DFT results

Experiment gives InS (Pnnm) a smallest direct gap of 2.44 eV (single crystal, 300 K, optical measurements). Within r2SCAN meta-GGA, InS [Pnnm] is found to have a calculated lowest direct bandgap of 2.11 eV. Within r2SCAN+rVV10, ZnC4N2S4O8F12 [P21/c] is found to have a calculated lowest direct bandgap of 6.43 eV.